Calculated properties

formula	symmetry	method	V/N [Å3/atom]	measured
GaAgY4	P4/mmm, #123	r²SCAN	27	-
hafnium germanate (HfGeO4)	I41/amd, #141	HSE	11	HfGeO4 (I41/a): volume 10.34 Å³/atom (diffraction)
Nb4Si3GeSe4	I-42m, #121	r2SCAN+D3(BJ)	18	-
TiWC	Pmn21	BEEF-vdW	13	-
ScYO2H2	P-4m2, #115	MACE-MPA-0 (machine-learned potential)	11	-
Ba2SrNBi	P4/mmm	AM05	32	-
AgPtTa6	Pm-3, #200	r²SCAN	17	-
AlGd3C	Pm-3m, #221	GGA-PBEsol	23	-
MgSb2O6	C2/m	HISS+SOC	12	MgSb2O6 (P42/mnm): volume 10.97 Å³/atom (diffraction)
Al5P2Sb3	I-4m2, #119	LDA	25	-
Mg3Hg2S2Te3	R3m, #160	r²SCAN	30	-
strontium zinc oxide (SrZnO2)	P3121, #152	r2SCAN+D3(BJ)	15	SrZnO2 (Pnma): volume 13.90 Å³/atom (diffraction)